First-principles data

* orthorhombic CuRuW2 [#65]: PET-OMAD-S (machine-learned potential) atomic volume 14.1 Å3/atom
* orthorhombic AlCu2 [#63]: AM05 atomic volume 12.3 Å3/atom
* hexagonal CuAu3 [#194]: DFT-HSE06 atomic volume 16.3 Å3/atom [measured: CuAu3 (Pm-3m): volume 15.58 Å³/atom (diffraction)]
* trigonal HgCd5Se6 [#156]: DFT-r2SCAN atomic volume 29.0 Å3/atom
* orthorhombic MoNb [#38]: DFT-PBEsol atomic volume 16.3 Å3/atom
* monoclinic AgNCO [#11], uniaxially strained by -4.5% along [100]: DFT (LDA) (remark: doubtful: it relaxed to a cell whose proportions differ from the given one's by over 8%) atomic volume 13.0 Å3/atom [measured: unstrained AgNCO (P21/m): volume 14.89 Å³/atom (diffraction)]
* tetragonal Ga2CdSe4 [#111]: DFT (LDA) atomic volume 24.6 Å3/atom [measured: Ga2CdSe4 (I-4): volume 25.28 Å³/atom (diffraction)]
* rhombohedral Bi2InTlS4 [#166], SL with (m, n) = (2, 2): AM05 atomic volume 26.2 Å3/atom
* hexagonal SnNbTiC [#187]: PET-OMat-S (machine-learned potential) atomic volume 15.5 Å3/atom
* BaPdO3 [P63mc]: DFT-r2SCAN atomic volume 15.1 Å3/atom
* tetragonal ZnRb2Br4 [#139]: PET-MAD-S 1.6 (machine-learned potential) atomic volume 33.5 Å3/atom [measured: ZnRb2Br4 (Pna21): volume 35.64 Å³/atom (diffraction)]
* cubic BiSe [#225]: MACE-MPA-0 (machine-learned potential) atomic volume 28.9 Å3/atom [measured: volume 26.87 Å³/atom (diffraction)]
* GeBi2Se4 [R-3m], at 1 GPa: optB86b-vdW atomic volume 26.4 Å3/atom
* orthorhombic InIr2Y2 [#71]: r2SCAN+rVV10 atomic volume 21.2 Å3/atom
* Ti2CuPdGa2 [P-6m2]: PET-OMAD-S (machine-learned potential) atomic volume 14.5 Å3/atom
* triclinic Al3V2 [#2]: DFT-PBEsol atomic volume 14.2 Å3/atom
* rhombohedral LaNaSe2 [#166]: PET-OMat-S (machine-learned potential) atomic volume 29.0 Å3/atom
* orthorhombic AlMnGe [#62]: DFT-r2SCAN atomic volume 12.8 Å3/atom [measured: AlMnGe (P4/nmm): volume 15.15 Å³/atom (diffraction)]
* monoclinic Sn2O3 [#14], under biaxial strain of -2.25% in the (001) plane: DFT-r2SCAN atomic volume 13.6 Å3/atom
* orthorhombic BaFBr [#62]: AM05 atomic volume 31.5 Å3/atom [measured: BaFBr (P4/nmm): volume 25.20 Å³/atom (diffraction)]
* Sr2PbO4-type SnCd2O4, under biaxial strain of +1.2% in the (100) plane: r2SCAN+SOC atomic volume 12.9 Å3/atom [measured: unstrained SnCd2O4 (Pbam): volume 12.51 Å³/atom (diffraction)]
* orthorhombic TaCa2NaO5 [#71]: MACE-MPA-0 (machine-learned potential) atomic volume 14.5 Å3/atom
* KLiMg3O4 [Cm]: HISS atomic volume 12.2 Å3/atom
* orthorhombic Ga4NP2As [#25]: DFT-r2SCAN atomic volume 18.3 Å3/atom